compound & space group & system & functional & remark & calculated smallest valence-to-conduction band gap at the same k-point [eV] & observed \\
\hline
ZrSi2O6 & C222 & on the lattice of GeSi2O6 & LDA & - & 4.487 & - \\
open-framework elemental silicon (Si24) & Cmcm & at 8 GPa & GW (G₀W₀@PBE) & - & 0.942 & Si (Cmcm) at ambient pressure: smallest direct gap = 1.39 eV (powder, optical absorption edge) \\
tritantalum pentanitride & Imm2 & -3% biaxial strain in the (001) plane & LDA & - & 1.347 & - \\
GaAl3P2Sb2 & P-4m2 & +3% biaxial strain in the (001) plane & PBE+D3(BJ) & - & 0.681 & - \\
ordered HgS0.75Te0.25 & Cm & at 4 GPa & HSE & - & 0.309 & - \\
TaNbO5 & C2/m & - & PBE0@PBE & - & 4.533 & - \\
MgCdAlGa3S8 & R3m & - & HSE06@PBE & - & 2.459 & - \\
AgAlS2 & P3m1 & -1% uniaxial strain along [1-100] & PBE0@PBE & - & 3.667 & unstrained AgAlS2 (I-42d): band gap = 3.13 eV (single crystal, room-temperature gap) \\
In9Al2GaTe3Se9 & P31m & +2% biaxial strain in the (0001) plane & B3LYP & - & 1.180 & - \\
LiAgP2S6 & C2 & -1.5% biaxial strain in the (010) plane & HSE06@PBE & - & 2.690 & - \\
CuPt-ordered In0.5Ga0.5P & - & +1.5% uniaxial strain along [0001] & GW (G₀W₀@PBE) & - & 1.391 & unstrained In0.5Ga0.5P (CuPt-ordered, R3m): band gap = 1.8 eV (298 K, approximate, spontaneously ordered sample) \\
BaNCTeCl & P21/m & +1.2% biaxial strain in the (100) plane & HSE06@PBE & - & 3.647 & - \\
AlB5N4P2 & Amm2 & at 4.5 GPa & GFN1-xTB (tight binding) & - & 0.800 & - \\
Ag3NaCl2Br2 & R-3m & at 1 GPa & HSE & - & 2.643 & - \\
K2SrC2O6 & R-3m & on the lattice of K2CaC2O6 & r²SCAN & - & 4.765 & - \\
Zr2TiSiO8 & Cmmm & - & PBE0 & - & 4.017 & - \\
ordered Ga0.5Al0.5As & C222 & +3% biaxial strain in the (010) plane, other dimensions held & LDA & - & 0.239 & - \\
Cs2SnBr3I3 & R3m & +1% biaxial strain in the (11-20) plane & LDA & - & 0.469 & unstrained Cs2SnBr3I3 (cubic, Fm-3m): band gap = 1.43 eV \\
ScGaAl2N4 & P3m1 & - & GW (G₀W₀@PBE) & - & 4.239 & - \\
Al4P2AsSb & Pmm2 & +1% uniaxial strain along [100] & PBE+D3(BJ)+SOC & - & 0.725 & - \\
SnCdSe2 & R-3m & - & r²SCAN & doubtful: the gap is so narrow that the bands may be crossed or inverted & 0.646 & - \\
AlB2N2P & Cm & - & PBE+D3(BJ) & doubtful: the gap is so narrow that the bands may be crossed or inverted & 1.197 & - \\
lithium indate & I41/amd & +2.4% biaxial strain in the (001) plane, other dimensions held & GGA-PBEsol & - & 2.307 & - \\
InAlAsP & Pmm2 & -3% biaxial strain in the (001) plane, other dimensions held & LAK & - & 2.174 & - \\
α-cristobalite gallium(III) phosphate & - & - & PBE+D4 & - & 4.323 & GaPO4 (P3121): band gap = 7.1 eV \\
Bi5Sb3Se12 & Pm & +1.8% shear strain between [100] and [010] & GGA-PBE & - & 0.945 & - \\
Ca4Bi2O & I4/mmm & - & PBE0@PBE & - & 2.592 & - \\
Ba2TiPbO6 & Amm2 & +1.5% biaxial strain in the (001) plane & LDA & - & 0.967 & - \\
scandium orthoniobate & P-4m2 & at 6 GPa & PBE+SOC & - & 2.256 & ScNbO4 (monoclinic wolframite-type, P2/c) at ambient pressure: band gap = 4.8 eV (powder, UV-vis diffuse reflectance) \\
ordered Hg0.5Zn0.5Se & P3m1 & - & HSE & - & 0.761 & - \\
zinc-blende InP & F-43m & -4.5% biaxial strain in the (001) plane & GW (G₀W₀@PBE) & - & 0.998 & unstrained InP (cubic (-43m), F-43m): band gap = 1.35 eV \\
InGaSe2 & - & sheet, +1% uniaxial strain along a shortest lattice vector & HSE06@PBE & - & 2.456 & - \\